Calculated properties

We ran MACE-MPA-0 (machine-learned potential) on L12 Ni3Ge (Pm-3m) and found that its volume is 11.4 Å³/atom.

We ran GGA-PBE on VTiTaC3 (I4mm) (biaxially strained by -1.6% in the (001) plane) and found that its volume is 9.9 Å³/atom.

When Mg2HgZnSe4 (P4mm) is calculated with GGA-PBEsol, the volume is 21.3 Å³/atom.

We ran GGA-PBEsol on γ-WO3 and found that its volume is 13.7 Å³/atom. In the lab, it shows a volume of 13.22 Å³/atom (diffraction).

We ran PBE+D3(BJ) on CuInO2 (P4mm) and found that its volume is 12.1 Å³/atom. When CuInO2 (R-3m) is measured, the volume is 13.60 Å³/atom (diffraction).

We ran MACE-MPA-0+D3(BJ) (machine-learned potential) on Zn5C2Te (P-62m) and found that its volume is 16.7 Å³/atom.

When β-quartz GeO2 is calculated with PET-OMat-S+D3(BJ) (machine-learned potential), the volume is 16.6 Å³/atom. In experiments on GeO2 (P42/mnm), the volume is 9.26 Å³/atom (diffraction).

We ran GGA-PBE on Co2PdNi (Cmmm) and found that its volume is 12.2 Å³/atom.

When Mo3CrN4 (P-6m2) (+0.8% biaxial strain in the (0001) plane) is calculated with r2SCAN+SOC, the volume is 9.6 Å³/atom.

When Heusler MnNi2Ge is calculated with GGA-PBEsol, the volume is 11.7 Å³/atom.

We ran PET-OMAD-S (machine-learned potential) on ordered Sn0.25Si0.75 (P-3m1) and found that its volume is 23.3 Å³/atom.

When Mg5ZnO6 (Cmmm) (under an applied pressure of 12 GPa) is calculated with SevenNet-0 (machine-learned potential), the volume is 9.1 Å³/atom.

We ran rVV10 on SrCaSTe (R3m) (+2% [0001] uniaxial strain) and found that its volume is 30.3 Å³/atom.

When BaNi2Ga9 (P6/mmm) is calculated with GGA-PBE, the volume is 18.7 Å³/atom.

We ran GGA-PBEsol on Cs3LuI3Br3 (R3m) (under an applied pressure of 1 GPa) and found that its volume is 45.2 Å³/atom.

We ran GGA-PBE on ZrO2 (P42/nmc) and found that its volume is 11.6 Å³/atom. Measurements on it find a volume of 11.13 Å³/atom (diffraction).